Task: estimate the DFT (PBEsol) result for GdPRh [I41md].
Answer: mean atomic volume 18.3 Å³/atom

Q: What does rev-vdW-DF2 give for TaPdTe4 [Cm] (-1% biaxial strain in the (100) plane)?
A: The mean atomic volume is 25.9 Å³/atom.

Q: What does r2SCAN meta-GGA give for Cu6Ni [R-3]?
A: The mean atomic volume is 11.3 Å³/atom.

Task: estimate the PET-OMat-S (machine-learned potential) result for CuSc2 [I4/mmm].
Answer: mean atomic volume 19.9 Å³/atom

Q: What does r2SCAN meta-GGA give for CaCl6KSb [P312]?
A: The mean atomic volume is 31.7 Å³/atom.

Task: estimate the vdW-DF2 result for Y3NiZn2Al3 [P-62m] (+1% uniaxial strain along [0001]).
Answer: mean atomic volume 20.7 Å³/atom

Task: estimate the r2SCAN meta-GGA result for CuNb13O33 [C2/m] (under biaxial strain of +3% in the (100) plane).
Answer: mean atomic volume 14.7 Å³/atom
Experimentally, unstrained CuNb13O33 (C2/m) has a volume of 14.04 Å³/atom (294 K, diffraction).

Q: What does r²SCAN+D3(BJ) give for C10H14MgN4O8 [P-1] (at 3 GPa)?
A: The mean atomic volume is 8.0 Å³/atom.
As measured, C10H14MgN4O8 (P-1) at ambient pressure has a volume of 9.69 Å³/atom (293 K, diffraction).

Task: estimate the r2SCAN meta-GGA result for RhNiAl [P3m1] (remark: doubtful).
Answer: mean atomic volume 13.1 Å³/atom

Q: What does DFT (PBEsol) give for B3InN4 [Cm]?
A: The mean atomic volume is 8.6 Å³/atom.

Q: What does r2SCAN meta-GGA give for CuZn5 [Cmmm]?
A: The mean atomic volume is 13.6 Å³/atom.

Task: estimate the MACE-MPA-0 (machine-learned potential) result for Be4GeOs [F-43m].
Answer: mean atomic volume 9.6 Å³/atom

Task: estimate the rev-vdW-DF2 result for Al3Fe2 [I4/mmm].
Answer: mean atomic volume 12.3 Å³/atom

Task: estimate the PET-OMat-S (machine-learned potential) result for BeCu2Se4Sn [C2].
Answer: mean atomic volume 22.1 Å³/atom

Q: What does BEEF-vdW give for TiTaCo4Pt2 [Pmm2]?
A: The mean atomic volume is 13.3 Å³/atom.

Q: What does DFT (PBEsol) give for CoFe2Ni2Pt [P4mm]?
A: The mean atomic volume is 11.6 Å³/atom.